| crystal | symmetry | case | experiment | functional | remark | heat of formation [eV per atom] |
|---|---|---|---|---|---|---|
| Sr2RhNiSi2 | P-4m2 | - | - | DFT-PBEsol | - | -0.64 |
| YSc7N8 | R-3m | - | - | DFT-PBEsol | - | -2.04 |
| RuCo4Al5 | Cmmm | - | - | LAK | doubtful: it includes the strain energy of another functional's geometry | -0.50 |
| Mg2Ge3 | C2/m | - | - | rSCAN | - | 0.09 |
| PtCu5In4 | P3m1 | - | - | hybrid DFT (HSE06) | doubtful: it includes the strain energy of another functional's geometry | 0.16 |
| CeFeC2 | Cc | - | - | PET-OMat-S (machine-learned potential) | - | -0.30 |
| U3Si | I4/mmm | started as C2/m | U3Si (I4/mcm): formation enthalpy -100 kJ/mol (fluorine bomb calorimetry) | MS-PBEl | - | -0.16 |
| Hf5In2N3 | R-3m | - | - | PET-OMat-S (machine-learned potential) | - | -1.20 |
| ScRhInAl4 | P4/mmm | - | - | PET-OMat-S (machine-learned potential) | - | -0.57 |
| Mg2Au3Ag4 | C2/m | - | - | DFT-PBEsol | - | -0.29 |
| Ta3BC3 | Imm2 | - | - | hybrid DFT (HSE06) | - | -0.21 |
| PbGe3Te4 | R-3m | - | - | MACE-MPA-0 (machine-learned potential) | - | -0.17 |
| HfTa3Zr4 | Cmmm | - | - | MS-PBEl | doubtful: it includes the strain energy of another functional's geometry | 0.18 |
| Hf3FeRh2 | P4/mmm | - | - | WC | doubtful: it includes the strain energy of another functional's geometry | -0.68 |
| UNiGa5 | P4/mmm | - | - | SevenNet-l3i5 (machine-learned potential) | not the ground state | -0.32 |
| Na3AuS2 | R32 | - | - | SG4 | - | -0.61 |
| Sc2SbO2 | I4/mmm | - | - | SevenNet-l3i5 (machine-learned potential) | - | -2.50 |
| Cd5Mg2Te7 | R3m | - | - | DFT (r2SCAN) | - | -0.70 |
| CoPdB2 | Pmc21 | - | - | SevenNet-l3i5 (machine-learned potential) | - | -0.15 |
| Cd2SnS3 | Immm | - | - | PET-OMAD-S (machine-learned potential) | - | -0.52 |
| MnMoS4Cl | P4/nmm | - | - | hybrid DFT (HSE06) | doubtful: it includes the strain energy of another functional's geometry | -0.43 |
| PtBiSe | Pmn21 | - | - | DFT-PBEsol | - | -0.33 |
| BAl3SbAs3 | P3m1 | - | - | DFT (r2SCAN) | - | -0.15 |
| ScFeSi | Pnma | - | - | WC | doubtful: it includes the strain energy of another functional's geometry | -0.75 |